First-principles data

MnCuFeGe3 (Imma); r2SCAN meta-GGA; magnetic moment: 0.74 μ_B/atom
Mg3MnN3 (P3); GGA-PBEsol; cell length a: 6.718 Å; lattice parameter c: 4.331 Å
In2Te (P-3m1); HISS (remark: doubtful); electronic DOS in a window of about ±0.4 eV centered on the Fermi energy: 0.224 states/eV per atom
CsRb2MgBr5 (Immm); HSE06 hybrid DFT; computed energy gap: 4.93 eV
RuFeRhGa (F-43m), (110) face, 8.4-Å-thick slab; HSE06 hybrid DFT; magnetic moment: 1.19 μ_B/atom
InSbSe (Cm); rev-vdW-DF2; computed min. direct gap: 1.166 eV
Y4Co4Ga (C2/m); GGA-PBEsol; E_form: -0.32 eV atom⁻¹
Zn4SSe3 (P-43m), neutral Zn monovacancy (V_Zn), 32-atom simulation cell; HLE16; net μ_spin per cell: 2 Bohr magnetons; largest local magnetic moment (spin contribution): 0.319 Bohr magnetons
BaPd2Al5 (Immm), (010) face, 11.0-Å-thick slab; GGA-PBEsol; surface energy γ: 1.28 J/m2
Ta7Ir6 (R-3m), W substituting for Ta (15-fold site), 1 in 28; r2SCAN+SOC (remark: doubtful: it includes the strain energy of another functional's geometry); substitution energy: 1.08 eV
LiNbO3-type ZnGeO3, Rh incorporated on the Ge sublattice (Rh_Ge), doped with 12.5% rhodium; DFT-LDA; net μ_spin per cell: 1 Bohr magnetons; largest local magnetic moment (spin contribution): 0.506 Bohr magnetons
Nb4GeC2Sb (P-6m2), (11-20) face, 6.5-Å-thick slab; HSE06 hybrid DFT; computed energy gap: 0.00 eV
KAgCdS2 (P2/c), neutral S interstitial, 30-atom cell; r2SCANh; computed widest gap in the density of states around EF: 2.961 eV; computed HOMO-LUMO gap: 2.961 eV; vs measured: undoped KAgCdS2 (alloy, P-3m1): band gap = 1.92 eV (diffuse reflectance)
CaZnSn (Pnma), (001) surface, 11.9 Å film; GGA-PBEsol; computed energy gap: 0.00 eV
Na2PdSe2 (Cmc2_1), (100) face, 3.7-Å-thick slab; SCAN+rVV10; computed min. direct gap: 1.412 eV
BaSrAl2 (Cmcm); GGA-PBEsol; electronic DOS in a window of about ±0.2 eV centered on the Fermi energy: 0.683 states/eV per atom